Simulation summary

1. hexagonal NaSnP (#186): the RPA on parting layers (on PBEsol's orbitals, with r2SCAN+rVV10's spacing and relaxation) RPA exfoliation energy 64.9 meV Å⁻²
2. (111)-oriented orthorhombic dichromium boride surface: DFT (r2SCAN) surface formation energy 3.3 J/m^2
3. stannite Cu2HgGeTe4 (I-42m): r2SCAN+rVV10 density 6.71 g/cm^3, energy above the convex hull of competing phases 1 meV/atom, atomization energy per atom 3.01 eV atom⁻¹, total DOS at the Fermi energy 0.03 per eV per atom; vs measured: density 6.743 g/cm³ (tetragonal, calculated from X-ray cell)
4. CsSiTe2 (P1): DFT (r2SCAN) shear modulus 2.4 GPa, E 6.3 GPa
5. (111)-oriented antiperovskite La₃InN surface (#221): DFT-PBEsol surface formation energy 1.1 J/m^2
6. trigonal Co₃₁Pt₉Cu₆Ge₂ (#156): DFT (r2SCAN) E_f -0.1 eV atom⁻¹
7. rhombohedral Mg₂Pd₄InSn (#166): DFT (r2SCAN) K0 124 GPa
8. monoclinic Cu₂Ga₂SeS₃ (#5): hybrid DFT (HSE06) E_f -0.7 eV atom⁻¹
9. trigonal Ti₅Sb₆ (#163): DFT (r2SCAN) density 6.29 g/cm^3, energy above the convex hull of competing phases 30 meV/atom, atomization energy per atom 4.01 eV atom⁻¹, total DOS at the Fermi energy 0.57 per eV per atom
10. cubic ZnIn₂Se₄ (zinc indium selenide) (#227): DFT (r2SCAN) shear modulus 25 GPa, E 67 GPa
11. orthorhombic BaPaTaO₆ (#33): DFT (r2SCAN) density 7.63 g/cm^3, energy above the convex hull of competing phases 31 meV/atom, atomization energy per atom 7.22 eV atom⁻¹
12. orthorhombic ScHfTaO₆ (#60): hybrid DFT (HSE06) calculated min. direct gap 5.71 eV, density 7.79 g/cm^3, energy above the convex hull of competing phases 18 meV/atom
13. cubic Nd₃Ru₄Ge₁₃ (#223): DFT (r2SCAN) (remark: 4f moments left out) magnetic moment 0.0 μB/atom
14. spinel sodium tungstate: r2SCAN+U volume 13 Å3/atom; vs measured: volume 13.59 Å³/atom (298 K, diffraction)
15. monoclinic Ca₂ZrSnN₄ (#13): r2SCAN+D3 magnetic moment 0.0 μB/atom
16. (001)-oriented monoclinic Ti₁₀Ge₅N₁₈ surface (#8): DFT (r2SCAN) surface formation energy 0.1 J/m^2
17. LaRhO3 (Pnma), (210) surface: DFT (r2SCAN) surface formation energy 1.7 J/m^2
18. monoclinic Sr₅Au₂O₇ (#12): DFT (r2SCAN) K0 88 GPa
19. tetragonal Ba₄Sm₂Cu₅NbO₁₄ (#127), oxygen self-interstitial: DFT (r2SCAN) (remark: 4f moments left out) O binding energy (one added atom) 1.15 eV, relaxation volume Ω_rel of an interstitial oxygen atom 0.1 Å^3, change in total magnetization of the cell upon insertion of one O atom 0.00 Bohr magnetons, absolute value of the volume change upon addition of a single oxygen atom 0.1 Å^3
20. rhombohedral K₁₂Hg₂BiTe₅ (#166): r2SCAN+rVV10 K0 15 GPa
21. Mg2Hf5O12 (P1), O vacancy: the study of a defect (r2SCAN, against HSE06's band edges) oxygen vacancy formation energy (oxygen-poor limit, EF at midgap) -0.92 eV
22. rhombohedral ThHfC₂ (#166): DFT-PBEsol magnetic moment 0.0 μB/atom
23. rhombohedral Fe₇CrMo₁₂O₄₈ (#146): r2SCAN+U volume 17 Å3/atom
24. (0001)-oriented rhombohedral TaNb₂C₂ surface (#166): DFT (r2SCAN) surface formation energy 2.5 J/m^2
25. orthorhombic MoCoB (#62), isolated Cu solute atom: DFT (r2SCAN) ΔH_sol(Cu) 0.89 eV, Cu solution enthalpy at saturation 0.89 eV, V(cell with one Cu solute) − V(pristine cell) 1.5 Å^3, ΔH_sol(saturation) − ΔH_sol(elemental reference) 0.00 eV
26. tetragonal CsMgTeF (#111): r2SCAN+rVV10 calculated electronic band gap 2.9 eV
27. trigonal Ti₃Te₂O₁₂ (#149): hybrid DFT (HSE06) calculated electronic band gap 3.7 eV
28. Sc2PN (P63/mmc), (10-10) surface: DFT (r2SCAN) surface formation energy 1.1 J/m^2
29. (0001)-oriented hexagonal Pb₂Sc₅Hf₂N₆ surface (#194): r2SCAN+rVV10 surface formation energy 0.2 J/m^2
30. rhombohedral Lu₂Ti₂N₃ (#166): DFT (r2SCAN) E_f -1.7 eV atom⁻¹
31. tetragonal CuInTe₂ (copper indium telluride) (#122): HSEsol E_f -0.4 eV atom⁻¹; vs measured: formation enthalpy -107.1 kJ/mol
32. orthorhombic Ni₂PtIrO₈ (#65): DFT (r2SCAN) magnetic moment 0.0 μB/atom